When Li4YTaO6 (lithium yttrium tantalum oxide) in C2 (+2.4% uniaxial strain along [100]) is calculated with DFT-PBE, the electron effective mass m* is 0.86 mₑ.
We ran HSE06@PBE on the Li-Bi compound Li3Bi in P6_3/mmc and found that its calculated band-gap energy is 0.81 eV. As measured, Li3Bi (Fm-3m) has a band gap of 0.7 eV (thermal gap).
When L12 PdAu3 is calculated with DFT-PBEsol, the cell volume per atom is 16.3 A^3/atom.
When ZrTiN2 (zirconium titanium nitride) in P2/m is calculated with RPBE, the density of states within about 0.4 eV of the Fermi energy is 0.397 states/eV per atom.
We ran DFT-PBE on Hg6Se5Te in P3m1 and found that its ρ is 7.532 g cm⁻³, its mean distance to the closest neighbouring atom is 2.725 Å, its unit-cell parameter a is 4.471 Å, its c lattice constant is 21.98 Å and its ⟨d⟩ from the Hg site to its 4 NNs is 2.742 Å.
When skutterudite NiSb3 is calculated with DFT-r2SCAN, the density of states within about 0.4 eV of the Fermi energy is 0.504 states/eV per atom.
When Zr4HgGeC2 in P-6m2 is calculated with r²SCAN+rVV10, the density of states within about 0.2 eV of the Fermi energy is 0.400 states/eV per atom.
We ran DFT-PBEsol on MgCdS2 (magnesium cadmium sulfide) in R3m (+3% biaxial strain in the (10-10) plane, other dimensions held) and found that its mean distance to the closest neighbouring atom is 2.513 Å, its minimum first-shell distance around Cd is 2.552 Å and its longest Cd–X distance (X = first-shell neighbor) is 2.576 Å.
When Ge5Si7 in Cm is calculated with GFN1-xTB (tight binding), the incompressibility is 79 GPa.
We ran PET-OMat-S (machine-learned potential) on HfZr3C4 (hafnium zirconium carbide) in Pm-3m (-1.2% biaxial strain in the (110) plane) and found that its cell volume per atom is 12.7 A^3/atom.
We ran DFT-r2SCAN on SrPbZr2O6 (strontium lead zirconium oxide) in Pmm2 (on the lattice of CaPbZr2O6) (remark: doubtful) and found that its electron effective mass m* is 0.95 mₑ.
We ran PET-OMat-S (machine-learned potential) on InGaAl2P4 (indium gallium aluminum phosphide) in P3m1 (+1.5% biaxial strain in the (0001) plane) and found that its cell volume per atom is 22.7 A^3/atom.
When HfSnO4 (hafnium tin oxide) in Cmmm is calculated with GLLB-SC, the calculated lowest direct bandgap is 4.561 eV.
We ran rSCAN on Pb4As (lead arsenide) in I4/mmm and found that its density of states within about 0.2 eV of the Fermi energy is 0.444 states/eV per atom.
When HfTi2VSi8 (hafnium titanium vanadium silicide) in Pm is calculated with DFT-r2SCAN, the ⟨d⟩ from the V site to its 10 NNs is 2.635 Å.
We ran PBE+D2 on B2 FeAl (at 2.5 GPa) and found that its cell volume per atom is 11.4 A^3/atom. In experiments on FeAl (Pm-3m) at ambient pressure, the volume is 12.32 Å³/atom (diffraction).